formula, symmetry, system, functional, result, expt.
Hf2IrRhMn2Ga2, "P-4m2, No. 115", -, PBEsol, volume 14.6 Å³ per atom, -
Sn3Ge12Pb, "P3m1, No. 156", under uniaxial strain of +1% in the [11-20] direction, r²SCAN, mean lateral strain ε_lat -0.226 %, -
COSe, "R3m, No. 160", at a pressure of 1 GPa, rev-vdW-DF2, volume 20.6 Å³ per atom, -
MgZn5O6, "C222, No. 21", -0.8% (010) biaxial strain, vdW-DF-cx, calculated Eg (direct) 1.210 eV, -
Ti4Ag3AuGa8, I4/mmm, -, MACE-MPA-0 (machine-learned potential), lowest zone-centre optic mode frequency (negative when imaginary) 69.94 cm-1, -
Pt3AuSn8, "R-3, No. 148", -, PBEsol, volume 23.4 Å³ per atom, -
ordered ZrI0.5Cl0.5Br2, "Cm, No. 8", "Cm chemical order, 67% hetero-pairs", HSE06+D3, calculated energy band gap 1.10 eV, -
LaScPd2InGa, "P2/m, No. 10", -, PBEsol, calculated energy band gap 0.00 eV, -
ordered SnS0.2Te0.8, "R-3m, No. 166", -, r²SCAN, density 6.170 g/cm³; avg. NN distance rNN 3.108 Å; unit-cell edge length a 4.429 Å; c-axis lattice parameter 53.98 Å; average of the 6 shortest interatomic distances from the Sn site 3.129 Å, -
Pt3Sn, "Fm-3m, No. 225", -, r²SCAN, E_f -0.25 eV atom⁻¹, "Pt3Sn (Pm-3m): formation enthalpy -200 kJ/mol (give or take 0.022, at 298 K, by direct calorimetry)"
MgV2O5, "Cmcm, No. 63", at a pressure of 3 GPa, r²SCAN, unit-cell edge length a 3.654 Å; length of lattice vector b 9.890 Å; c-axis lattice parameter 10.88 Å; density 3.482 g/cm³; avg. NN distance rNN 1.796 Å; shortest Mg nearest-neighbour distance 2.002 Å, "MgV2O5 (Cmcm): a = 3.692 Å (X-ray diffraction, on the paper's own axes)"
SrTiIrAl, "F-43m, No. 216", -, r²SCAN, calculated energy band gap 0.54 eV, -
Y2RuZnC, "P4/mmm, No. 123", "+2% equibiaxial strain in (100), other strain components zero", r²SCAN+rVV10+SOC, average DOS within approximately ±0.2 eV of the Fermi level 0.276 states/eV per atom, -
L10 NbIr, -, "-2.4% equibiaxial strain in (100), other strain components zero", r²SCAN, "average DOS within approximately ±0.2 eV of the Fermi level 0.727 states/eV per atom; mean Fermi speed 6.713 10⁵ m/s; strain energy 41.87 meV/atom; average in-plane normal stress (+ tensile, − compressive) -18.28 GPa", -
Ni3Fe, Pmmm, -, PET-OMat-S (machine-learned potential), E_f -0.05 eV atom⁻¹, -
PtNi3, I4/mmm, -, r²SCAN+rVV10, net magnetization 0.69 μB/atom, Ni0.75Pt0.25 (alloy): saturation moment per atom 0.44 μB